monoclinic Tl2NaKO2 [No. 8], (010) face, 3.5 Å film by PBEsol => calculated lowest direct bandgap 1.949 eV
KYO2 [P63/mmc], (11-20) surface, 5.1 Å film by N12-SX => calculated lowest direct bandgap 2.538 eV
monoclinic Pb5SSe3Te [No. 8] by HSE06 => calculated lowest direct bandgap 0.906 eV
monoclinic ZrInAgTe3 [No. 11], (010) face, 8.2 Å film by HISS => calculated lowest direct bandgap 1.368 eV
InNa4Br5, (100) slab, about 14 Å thick ({310} on the underlying cubic axes), with Ag for the outermost Na by PBEsol => calculated lowest direct bandgap 2.205 eV
orthorhombic CdInBr3 [No. 62] by r2SCAN => calculated lowest direct bandgap 2.632 eV
MgHgZnS3 [Imm2] by HSE12s => calculated lowest direct bandgap 2.366 eV
orthorhombic Zr2S3Se [No. 31] by r2SCAN => calculated lowest direct bandgap 1.158 eV
hexagonal NaSe [No. 194] by r2SCAN => calculated lowest direct bandgap 0.850 eV
trigonal Be2MgN2 [No. 164], (10-11) face, 11.4 Å film by HSE06 => calculated lowest direct bandgap 3.708 eV
trigonal Pb6Se5Te [No. 164], (10-10) face, 11.3 Å film by r2SCAN => calculated lowest direct bandgap 0.998 eV
Cs2PbSbH [P21/m] by PBEsol+D3(BJ) => calculated lowest direct bandgap 0.169 eV
orthorhombic HgMgS2 [No. 33], (010) face, 4.1 Å film by HSE06 => calculated lowest direct bandgap 3.370 eV
monoclinic AlScY2O6 [No. 14] by HSE12 => calculated lowest direct bandgap 7.058 eV
RaMg2S3 [Immm], (010) surface, 5.2 Å film by r2SCAN+D4 => calculated lowest direct bandgap 3.465 eV
monoclinic BiSn2SbTe5 [No. 8], (010) face, 12.4 Å film by r2SCAN => calculated lowest direct bandgap 0.715 eV
orthorhombic InBiS3 [No. 62], (001) face, 13.0 Å film by HISS => calculated lowest direct bandgap 3.015 eV; vs experiment: InBiS3 (Pnma): band gap 1.3 eV (film, 500 nm, optical absorption)
orthorhombic CuScSrTe3 [No. 63], (110) face, 4.0 Å film by GAM => calculated lowest direct bandgap 0.706 eV
monoclinic HgPb2O2Cl2 [No. 12] by HSE03 => calculated lowest direct bandgap 3.135 eV
monoclinic AuLaO3 [No. 11], (100) face, 11.4 Å film by HSE06 => calculated lowest direct bandgap 3.336 eV
monoclinic NaO4I [No. 15], (001) face, 11.7 Å film by r2SCAN (remark: doubtful) => calculated lowest direct bandgap 2.814 eV
rhombohedral Zn2CdMgTe4 [No. 160], (11-20) face, 8.8 Å film by r2SCAN+D3(BJ)-ATM => calculated lowest direct bandgap 2.287 eV
rhombohedral Pb2HgSr4 [No. 166], (11-20) face, 8.5 Å film by HSE06 => calculated lowest direct bandgap 0.155 eV
orthorhombic NaO [No. 64], (110) face, 8.6 Å film by HSE06 => calculated lowest direct bandgap 3.220 eV